MoAl2 (space group #139), on the lattice of CoAl2 / HSE06 hybrid DFT / average DOS within approximately ±0.2 eV of the Fermi level: 0.679 states/eV per atom / mean Fermi speed: 3.912 10⁵ m/s
hexagonal PtSn / r2SCAN meta-GGA / V/N: 20.4 Å³/atom [experimental value: volume 19.78 Å³/atom (diffraction)]
TaPd7 (space group #12) / DFT (PBEsol) / average DOS within approximately ±0.2 eV of the Fermi level: 0.660 states/eV per atom
Ti2TaSiGe5 (space group #5) / PET-OMAD-S (machine-learned potential) / V/N: 15.3 Å³/atom
DyNi2Pb (space group Fm-3m) / DFT (PBEsol) / V/N: 16.9 Å³/atom
CBrAs (space group #160) / rVV10 / hole effective mass (harmonic mean over directions): 0.905 m_0
open-framework silicon (Si24) / HSE06 hybrid DFT / calculated electronic band gap: 1.06 eV [experimental value: band gap 1.35 eV (Si24, quasi-direct)]
CoNi2Ge4 (space group #166) / PET-OMat-S (machine-learned potential) / incompressibility: 130 GPa
Rh4Cu2In2BC (space group #139), +2.25% shear strain between [110] and [001] / DFT (PBEsol) / calculated electronic band gap: 0.00 eV
Co2RhNi2Al5 (space group #38), +1% biaxial strain in the (010) plane / r2SCAN meta-GGA / energy relative to the unstrained structure: 2.917 meV per atom / mean in-plane stress σ_∥ (positive = tensile): 3.813 GPa
VPt3 (space group #59) / HSEsol / average DOS within approximately ±0.2 eV of the Fermi level: 0.450 states/eV per atom
W3S2Se2Te2 (space group #156), P3m1 order with 4% unlike pairs / rev-vdW-DF2 / energy relative to the P3m1 ordering with 0% unlike pairs: -3.058 meV per atom
C7H4Cl2O (space group P21), +3% biaxial strain in the (001) plane, other dimensions held / HISS / calculated electronic band gap: 4.29 eV
ordered Ta0.25Nb0.75Au2 (space group #71) / DFT-LDA (remark: doubtful: it includes the strain energy of another functional's geometry) / formation energy: -0.13 eV/atom
Ta3FePd (space group #67) / MACE-MPA-0 (machine-learned potential) / incompressibility: 206 GPa
Au2HgGeS4 (space group #31) / HSE06 hybrid DFT / calculated minimum direct band gap: 1.907 eV